Calculations on CNZr2 (R-3m) with DFT-r2SCAN yield an a of 3.288 angstrom, a unit-cell edge length c of 16.13 angstrom, a calculated density of 6.874 g cm⁻³, an average nearest-neighbor distance of 2.322 angstrom, a shortest Zr nearest-neighbour distance of 2.317 angstrom and a maximum distance from Zr to its first-shell neighbors of 2.335 angstrom.

With DFT-PBE, we obtain for AgCu2AuSn2 (I4mm) a density of states N(E) averaged over approximately E_F ± 0.2 eV of 0.337 states/eV per atom.

Calculations on MgTiO3 (C2/m) (+1.5% biaxial strain in the (001) plane) with DFT-PBEsol yield a wavenumber of the lowest-lying optical phonon at the Brillouin zone centre (negative if imaginary) of 110.8 cm^-1.

With SevenNet-l3i5 (machine-learned potential), we obtain for B3InN4 (P3m1) a formation energy of -0.30 eV atom⁻¹.

With DFT-PBEsol, we obtain for α-Si3N4 (P31c) (-1% biaxial strain in the (0001) plane) a cell volume per atom of 10.5 Å^3/atom. Measurements on unstrained Si3N4 (P31c) find a volume of 10.49 Å³/atom (diffraction).

With PET-OMat-S (machine-learned potential), we obtain for a sheet of InScSTe2 (+2% biaxial strain in its plane) (remark: without LO-TO splitting) a highest optical phonon frequency at Γ of 250 cm^-1.

Calculations on F6Pb2Sr (I4/mmm) with r2SCAN+rVV10 yield a cell volume per atom of 17.1 Å^3/atom.

With DFT-HSE06, we obtain for N5Sc4Y (I4/m) a theoretical electronic band gap of 0.99 eV.

Calculations on greenockite (cadmium sulfide) with WC yield a direction-averaged hole mass m_h (harmonic mean) of 0.311 mₑ. When it is measured, the hole mass is 0.8 m_e (wurtzite).

Calculations on CsSrCl3 (cesium strontium chloride) (Cm) with DFT (LDA) yield an effective mass of electrons of 0.39 mₑ.

With DFT-HSE06, we obtain for AlBaHSi (P3m1) (-0.8% biaxial strain in the (0001) plane) (remark: doubtful: it includes the strain energy of another functional's geometry) a strain energy E_s of 2.863 meV atom⁻¹.

Calculations on AgInTi2 (P4mm) (+2% uniaxial strain along [100], other dimensions held) with DFT (LDA) yield a wavenumber of the lowest-lying optical phonon at the Brillouin zone centre (negative if imaginary) of 116.0 cm^-1.

Calculations on BaLaCo2O6 (P4/mmm) (+1% biaxial strain in the (001) plane) with DFT-PBEsol (remark: doubtful) yield a magnetic moment per atom of 0.43 Bohr magnetons per atom. In experiments on unstrained Ba0.5La0.5CoO3 (P4/mmm), the saturation moment per atom is 0.3 μB (5 K, SQUID magnetometry).

With DFT-PBE, we obtain for Al3AsP2 (Imm2) a theoretical E_g^dir of 1.623 eV.

With PET-OMat-S (machine-learned potential), we obtain for Bi2CrV (P-3m1) a G_VRH of 31.03 GPa, a Young's modulus (Voigt–Reuss–Hill average) of 81.35 GPa, a second-order elastic constant C11 of 97.57 GPa, a second-order elastic constant C12 of 60.17 GPa, a second-order elastic constant C13 of 58.45 GPa and a second-order elastic constant C33 of 95.50 GPa.

With GLLB-SC, we obtain for ordered AlP0.875As0.125 (Cm) (-1% biaxial strain in the (010) plane) (remark: doubtful) an effective mass of electrons of 0.24 mₑ.

With PET-OMat-S (machine-learned potential), we obtain for HfN3TiZr (P3m1) a cell volume per atom of 11.2 Å^3/atom.

With DFT-PBEsol, we obtain for CrVO4-type O4PV (Cmcm) (remark: not the ground state) a highest spin moment of any atom of 1.505 μ_B. Experiment gives O4PV (Cmcm) an ordered moment of 0.8 μB (for V, 2 K, neutron powder diffraction).

With DFT-r2SCAN, we obtain for ordered Sn0.25Si0.25Ge0.5O2 (C2/m) (C2/m order with 33% unlike pairs) an effective mass of electrons of 0.28 mₑ.

With DFT-PBEsol, we obtain for CoO3Zn (R-3) (+1% uniaxial strain along [0001]) a magnetic moment per atom of 0.20 Bohr magnetons per atom.

With DFT-PBE, we obtain for ordered Hf0.375Ti0.625Si (Pm) (+1% biaxial strain in the (001) plane) a cell volume per atom of 16.0 Å^3/atom.

With SCAN, we obtain for 6H-silicon carbide (started as P63mc) (remark: doubtful: it includes the strain energy of another functional's geometry) an E − E(P3m1) of -1.15 meV atom⁻¹.

Calculations on CGe3Si3Sn (Cm) (+1.5% biaxial strain in the (010) plane) with DFT (LDA) yield a density of states N(E) averaged over approximately E_F ± 0.2 eV of 0.194 states/eV per atom.

Calculations on CoSi (Pmmn) with RPBE yield a magnetic moment per atom of 0.18 Bohr magnetons per atom.